vdW-DF-C09 gives In1 O8 Si2 V1 (I4̄m2, tetragonal) a formation energy per atom of -2.32 eV atom⁻¹.

HSE06@PBE predicts that a two-dimensional structure of I1 Tl1 has an E_vac − E_CBM of 2.34 eV.

r²SCAN gives zinc-blende Sn₀.₅Ge₀.₅ a volume of 28.8 A^3/atom.

PBE predicts that rock-salt TiN (Fm-3m) (+0.8% biaxial strain in the (111) plane) has an electronic DOS in a window of about ±0.2 eV centered on the Fermi energy of 0.414 states/eV per atom, an avg. Fermi velocity v_F of 7.122 10⁵ m/s, a strain energy of 2.153 meV/atom and a half-trace of the in-plane stress tensor (compression negative) of 4.286 GPa.

PBE+U predicts that Li1 O8 V3 Y1 (P3m1, trigonal) has a magnetization M of 0.23 Bohr magnetons per atom.

rSCAN predicts that C1 N1 Ta1 V1 (Pmm2, orthorhombic) ([100] axis strained by +1.5%, remaining dimensions unchanged) has an electronic DOS in a window of about ±0.2 eV centered on the Fermi energy of 0.653 states/eV per atom.

PBEsol predicts that zinc-blende AlSb (uniaxially strained by -2.4% along [110]) has a density ρ of 4.284 g/cm3, a mean nearest-neighbour distance of 2.648 angstrom, a shortest Al–X distance (X in the first shell) of 2.648 angstrom, a longest Al bond length in the first coordination shell of 2.664 angstrom and an avg. transverse strain ε_T of 0.615 %. Experimentally, unstrained AlSb (F-43m) has a density of 4.26 g/cm³ (300 K).

PBEsol predicts that N1 Ta1 (P6₃/mmc, hexagonal) has an electronic DOS in a window of about ±0.2 eV centered on the Fermi energy of 0.168 states/eV per atom.

GFN1-xTB (tight binding) predicts that N6 Ti5 Zr1 (C2/m, monoclinic) has a volume of 9.3 A^3/atom.

PBE gives Co2AgPd2Si5 (P4mm) an electronic DOS in a window of about ±0.2 eV centered on the Fermi energy of 0.518 states/eV per atom.

SevenNet-0+D3(BJ) (machine-learned potential) gives Fe1 Na1 O2 (C2/m, monoclinic) a volume of 10.7 A^3/atom. When Fe1 Na1 O2 (Pna21) is measured, the volume is 13.60 Å³/atom (diffraction).

PBE gives Br1 P1 Rb1 Sc1 (R3m, rhombohedral) a lowest zone-center optical phonon frequency (negative if imaginary) of 64.12 1/cm, a mean high-frequency relative permittivity of 5.952, a n_∞ (orientational average) of 2.440 and a double refraction (n_e − n_o) of -0.522.